Task: estimate the PBE0@PBE result for CdZn₃S₃Se in P3m1, #156 (+4.5% biaxial strain in the (0001) plane).
Answer: calculated energy band gap 3.1 eV

Task: estimate the DFT (PBEsol) result for γ-lithium beryllium silicate (-1% biaxial strain in the (001) plane).
Answer: longest Si–X distance (X = first-shell neighbor) 1.647 angstrom and out-of-plane strain normal to (001) 0.840 %

Q: What does PBE+D3(BJ) give for AlGa3O6 in Cm?
A: The hole effective mass mh* harmonically averaged over directions is 3.217 m_0.

Task: estimate the SCC-DFTB (tight binding) result for open-framework silicon (Si24) (-2.25% biaxial strain in the (001) plane) (remark: without LO-TO splitting).
Answer: top zone-centre optical mode 542 cm⁻¹
Measurements on unstrained Si (Fd-3m) find a highest zone-centre phonon of 523 cm⁻¹ (298 K, Raman scattering).

Q: What does DFT (PBE) give for Hf₂Mo₂C₃ in R3m, #160 (+1% biaxial strain in the (11-20) plane)?
A: The lattice parameter along the a axis is 3.236 angstrom, the lattice parameter c is 30.22 angstrom, the volumetric mass density is 10.73 g/cc, the avg. NN distance rNN is 2.176 angstrom, the shortest C nearest-neighbour distance is 2.045 angstrom and the longest C–X distance (X = first-shell neighbor) is 2.362 angstrom.

Q: What does DFT (PBE) give for TaWMo₂Si₈ in Cmm2, #35?
A: The cell volume per atom is 14 Å^3/atom.

Q: What does DFT (PBE) give for MnFeNi₆ in P4/mmm, #123 (+1.5% biaxial strain in the (100) plane)?
A: The net spin moment is 1.3 μB per atom.

Q: What does PBEsol+D3(BJ) give for In2GaAs3 in Cm (Cm order)?
A: The energy relative to the Imm2 ordering is 6.351 meV/atom.

Task: estimate the DFT (PBEsol) result for a sheet of cadmium chloride (+2% biaxial strain in its plane).
Answer: strain-induced change in total energy 4.167 meV/atom and mean in-plane stress (σxx + σyy)/2 (negative in compression) 0.768 N/m

Task: estimate the DFT (PBEsol) result for InAlN2 in Cm (+2.4% biaxial strain in the (100) plane, other dimensions held).
Answer: strain-induced change in total energy 16.32 meV/atom and ⟨σ∥⟩ (tension positive) 8.603 GPa

Task: estimate the PET-OMat-S+D3(BJ) (machine-learned potential) result for ScInN₂ in P4/mmm, #123 (+1.5% uniaxial strain along [001]) (remark: without LO-TO splitting).
Answer: top zone-centre optical mode 492 cm⁻¹

Task: estimate the DFT (LDA) result for Ga₄AlAs₅ in Cm, #8 (on the lattice of Ga4AlP5).
Answer: calculated direct band gap 1.262 eV
In experiments on Al0.2Ga0.8As (alloy, F-43m), the band gap is 1.7 eV (film, host layers of quantum well solar cell).

Q: What does DFT (PBEsol) give for Ge₂Si₅ in Cm, #8 (at 2 GPa)?
A: The longest Si–X distance (X = first-shell neighbor) is 2.393 angstrom and the volumetric change is -2.165 %.

Task: estimate the DFT (PBE) result for Ti₈Si₅Ge₃ in Pm, #6 (+3% uniaxial strain along [010]).
Answer: cell volume per atom 16 Å^3/atom

Task: estimate the EAM (force field) result for FeCo₂Ni₄Au in Pmm2, #25.
Answer: bulk modulus K 158 GPa

Task: estimate the DFT (LDA) result for 2H-copper indium oxide (-2.4% biaxial strain in the (0001) plane).
Answer: lowest Γ-point phonon frequency excluding acoustic modes (imaginary reported as negative) 38.45 cm⁻¹

Task: estimate the r2SCAN+rVV10 result for VPt2Se6 in C2/m (-4.5% biaxial strain in the (001) plane).
Answer: density of states within about 0.2 eV of the Fermi energy 0.409 states/eV per atom, spin polarization near EF 51.69 % and maximum spin magnetic moment on a single atom 1.620 μ_B

Q: What does SevenNet-l3i5 (machine-learned potential) give for MgCr₄S₈ in R3m, #160 (+3% uniaxial strain along [11-20]) (remark: doubtful)?
A: The cell volume per atom is 19 Å^3/atom.

Q: What does DFT (PBE) give for AuCuSn₈ in C222, #21 (-1.6% uniaxial strain along [010]) (remark: doubtful)?
A: The density of states within about 0.2 eV of the Fermi energy is 0.479 states/eV per atom.

Q: What does DFT (PBE) give for SrAl₄ in I4/mmm, #139 (+3% uniaxial strain along [001])?
A: The cell volume per atom is 23 Å^3/atom.

Task: estimate the DFT (PBEsol) result for Nb₂CN in P3m1, #156.
Answer: lattice parameter along the a axis 3.264 angstrom, lattice parameter c 5.784 angstrom, volumetric mass density 6.593 g/cc, avg. NN distance rNN 2.018 angstrom, shortest N nearest-neighbour distance 2.016 angstrom and longest N–X distance (X = first-shell neighbor) 2.079 angstrom

Task: estimate the DFT (LDA) result for InFeO₃ in R3̄c, #167.
Answer: density of states within about 0.2 eV of the Fermi energy 0.584 states/eV per atom, spin polarization near EF -44.83 % and maximum spin magnetic moment on a single atom 1.870 μ_B

Task: estimate the PET-OMat-S (machine-learned potential) result for Hf2TaNb2C5 in C2/m.
Answer: cell volume per atom 12 Å^3/atom

Q: What does HSE06@PBE give for MoSSe in P-3m1?
A: The calculated energy band gap is 1.0 eV.
Experimentally, MoSSe (Janus 1H monolayer, P3m1) has an optical gap of 1.75 eV (monolayer, 77 K, photoluminescence).

Task: estimate the vdW-DF-cx result for InGaAl₂Se₆ in P3̄m1, #164 (+3% biaxial strain in the (10-10) plane, other dimensions held).
Answer: calculated energy band gap 0.0 eV

Q: What does DFT (PBEsol) give for SnSiO₄ in Cmmm, #65 (-1% biaxial strain in the (001) plane)?
A: The longest O–X distance (X = first-shell neighbor) is 2.262 angstrom and the out-of-plane strain normal to (001) is 0.694 %.

Q: What does DFT (PBE) give for HfGeZr₂O₈ in P1, #1 (+1.5% uniaxial strain along [100])?
A: The lattice parameter along the a axis is 5.150 angstrom, the unit-cell parameter b is 5.098 angstrom, the lattice parameter c is 5.379 angstrom, the volumetric mass density is 6.679 g/cc, the avg. NN distance rNN is 1.966 angstrom and the shortest Ge nearest-neighbour distance is 1.833 angstrom.

Task: estimate the DFT (r2SCAN) result for WMo in Ama2, #40 (+0.8% biaxial strain in the (010) plane).
Answer: density of states within about 0.2 eV of the Fermi energy 0.371 states/eV per atom, strain-induced change in total energy 2.897 meV/atom and ⟨σ∥⟩ (tension positive) 3.749 GPa

Q: What does PET-OMat-S (machine-learned potential) give for CsCl-type PdTi (remark: without LO-TO splitting)?
A: The top zone-centre optical mode is 166 cm⁻¹.

Q: What does AM05 give for In3Ag5O4 in Cm (remark: doubtful: the gap is so narrow that the bands may be crossed or inverted)?
A: The calculated energy band gap is 0.0 eV.

Task: estimate the DFT (r2SCAN) result for a sheet of AsSbI₆ (remark: without LO-TO splitting).
Answer: top zone-centre optical mode 194 cm⁻¹

Q: What does PET-MAD-S 1.6 (machine-learned potential) give for orthorhombic Ag₃Sn (-1.6% uniaxial strain along [001])?
A: The cell volume per atom is 19 Å^3/atom.
Experiment gives unstrained Ag3Sn (Pmmn) a volume of 18.49 Å³/atom (diffraction).